First-principles data

Formula  Symmetry  Case  experiment  Method  Remark  Result
rhombohedral Sn2PbSi  R3m  -  -  r2SCAN+rVV10  -  average DOS within approximately ±0.2 eV of the Fermi level 0.087 states/eV per atom
C15 CaNi2  Fd-3m  at 1.5 GPa  -  PBE+SOC  -  average DOS within approximately ±0.2 eV of the Fermi level 0.912 states/eV per atom
L12 AgAu3  Pm-3m  +1% biaxial strain in the (001) plane  -  PBE  -  average DOS within approximately ±0.2 eV of the Fermi level 0.258 states/eV per atom; ⟨v_F⟩ 10.11 10⁵ m/s
B2 MgLu  -  -  -  WC  -  average DOS within approximately ±0.2 eV of the Fermi level 1.116 states/eV per atom; ⟨v_F⟩ 3.611 10⁵ m/s
monoclinic Au2PdInSn4  P2/m  +1.5% biaxial strain in the (001) plane, other dimensions held  -  PBEsol  -  average DOS within approximately ±0.2 eV of the Fermi level 0.431 states/eV per atom; elastic strain energy 5.020 meV per atom; average in-plane normal stress (+ tensile, − compressive) 2.292 GPa
monoclinic PdNi3Ge4  Pm  -  -  r²SCAN  -  average DOS within approximately ±0.2 eV of the Fermi level 0.266 states/eV per atom
tetragonal SnCd3Se2Te2  P4mm  -  -  r2SCAN+rVV10  -  average DOS within approximately ±0.2 eV of the Fermi level 0.197 states/eV per atom
rhombohedral CoNi3  R-3m  -1.5% uniaxial strain along [0001], other dimensions held  unstrained CoNi3 (alloy, Fm-3m): ordered moment = 1.9 μB (for Co, neutron diffuse scattering)  PBEsol  -  average DOS within approximately ±0.2 eV of the Fermi level 1.206 states/eV per atom; ⟨v_F⟩ 2.987 10⁵ m/s; spin polarization near the Fermi level -73.69 %; largest local spin magnetic moment μ_spin 1.720 μB; elastic strain energy 3.847 meV per atom; uniaxial stress σ (positive in tension) -7.122 GPa
orthorhombic CoNiGe2  Pmn21  +2% biaxial strain in the (001) plane  -  WC  -  average DOS within approximately ±0.2 eV of the Fermi level 0.441 states/eV per atom
SbBN2  P-6m2  -  -  LDA  -  average DOS within approximately ±0.2 eV of the Fermi level 0.476 states/eV per atom; ⟨v_F⟩ 5.431 10⁵ m/s
hexagonal HfV  P-6m2  on the lattice of TiV  -  rVV10  -  average DOS within approximately ±0.2 eV of the Fermi level 1.558 states/eV per atom; ⟨v_F⟩ 2.606 10⁵ m/s
hexagonal Ti3P2S3  P-62m  -1.5% biaxial strain in the (0001) plane, other dimensions held  -  PBE  -  average DOS within approximately ±0.2 eV of the Fermi level 0.300 states/eV per atom; elastic strain energy 8.024 meV per atom; average in-plane normal stress (+ tensile, − compressive) -5.118 GPa
trigonal WSiC2  P3m1  +1% uniaxial strain along [11-20]  -  r²SCAN  -  average DOS within approximately ±0.2 eV of the Fermi level 0.346 states/eV per atom
Hf2InC MAX phase  P63/mmc  -  -  r2SCAN+SOC  -  average DOS within approximately ±0.2 eV of the Fermi level 0.233 states/eV per atom
cubic Sc2MgTl  Fm-3m  on the lattice of Li2MgTl  -  PBEsol  -  average DOS within approximately ±0.2 eV of the Fermi level 0.947 states/eV per atom; ⟨v_F⟩ 1.705 10⁵ m/s
TaN  P63/mmc  -1.5% biaxial strain in the (11-20) plane  -  PBEsol  -  average DOS within approximately ±0.2 eV of the Fermi level 0.165 states/eV per atom; ⟨v_F⟩ 4.502 10⁵ m/s
trigonal CoPtNi  P3m1  -  -  optB88-vdW  -  average DOS within approximately ±0.2 eV of the Fermi level 1.167 states/eV per atom; ⟨v_F⟩ 3.291 10⁵ m/s; spin polarization near the Fermi level -70.60 %; largest local spin magnetic moment μ_spin 1.776 μB
orthorhombic FeNiB  Ima2  at 8 GPa  -  PBEsol  -  average DOS within approximately ±0.2 eV of the Fermi level 0.781 states/eV per atom; spin polarization near the Fermi level -32.35 %; largest local spin magnetic moment μ_spin 1.729 μB
tetragonal Ca3Hf3Cd2C2  P-4m2  +3% biaxial strain in the (001) plane, other dimensions held  -  r²SCAN  doubtful: the average over energy may be far from the value at the Fermi level itself, and can even change the other way  average DOS within approximately ±0.2 eV of the Fermi level 0.732 states/eV per atom
MoReS2Se2  -  two-dimensional structure, +0.5% biaxial strain in its plane  -  PBE  -  average DOS within approximately ±0.2 eV of the Fermi level 0.535 states/eV per atom; elastic strain energy 0.351 meV per atom; avg. in-plane σ_2D (tension > 0) 0.467 N/m
Ni2GaAs  Pmn21  +2% uniaxial strain along [010]  -  PBEsol  -  average DOS within approximately ±0.2 eV of the Fermi level 0.389 states/eV per atom
trigonal Ti4BNS2  P-3m1  -  -  PBEsol  doubtful  average DOS within approximately ±0.2 eV of the Fermi level 0.196 states/eV per atom
rhombohedral Pb2Si3C3Sn2  R3m  at 4 GPa  -  LDA  -  average DOS within approximately ±0.2 eV of the Fermi level 0.265 states/eV per atom
HfTiCN  P4/mmm  on the lattice of HfZrCN  -  PBEsol  -  average DOS within approximately ±0.2 eV of the Fermi level 0.323 states/eV per atom; ⟨v_F⟩ 6.229 10⁵ m/s; unscreened plasma energy averaged over polarisation directions 5.439 eV; ab-plane unscreened plasma frequency 5.347 eV; intraband plasma energy for polarisation parallel to the c axis 5.620 eV; bulk resistivity × MFP, directional mean 11.04 10⁻¹⁶ Ω m²
Au  -  -  shear modulus = 28 GPa (fcc, polycrystal), Young's modulus = 78.5 GPa (fcc, hard-drawn metal), C11 = 186 GPa (single crystal, 298 K, adiabatic), C12 = 166 GPa (single crystal)  r²SCAN  -  average DOS within approximately ±0.2 eV of the Fermi level 0.270 states/eV per atom; ⟨v_F⟩ 14.26 10⁵ m/s; Voigt–Reuss–Hill shear modulus 18.40 GPa; Hill-averaged Young's modulus 53.09 GPa; elastic tensor component C11 168.8 GPa; elastic tensor component C12 147.1 GPa
orthorhombic ZrRu2N3  Immm  -  -  PBEsol  -  average DOS within approximately ±0.2 eV of the Fermi level 0.728 states/eV per atom
WMo2  C2/m  +2% biaxial strain in the (001) plane  -  PBEsol  -  average DOS within approximately ±0.2 eV of the Fermi level 0.558 states/eV per atom; elastic strain energy 17.77 meV per atom; average in-plane normal stress (+ tensile, − compressive) 9.080 GPa
tetragonal Ta2Si  I4/mcm  -1.5% biaxial strain in the (100) plane  -  PBE  -  average DOS within approximately ±0.2 eV of the Fermi level 0.545 states/eV per atom
tetragonal Hf2WMoN4  P4mm  -  -  PBE  -  average DOS within approximately ±0.2 eV of the Fermi level 0.543 states/eV per atom
rhombohedral CrNb3N4  R-3m  -  -  PBE  doubtful  average DOS within approximately ±0.2 eV of the Fermi level 0.491 states/eV per atom
orthorhombic Mg2Sn2STe3  Pmmm  -  -  PBEsol  -  average DOS within approximately ±0.2 eV of the Fermi level 0.102 states/eV per atom
tetragonal SbAlP2  P-4m2  -  -  PBEsol  -  average DOS within approximately ±0.2 eV of the Fermi level 0.376 states/eV per atom; ⟨v_F⟩ 5.166 10⁵ m/s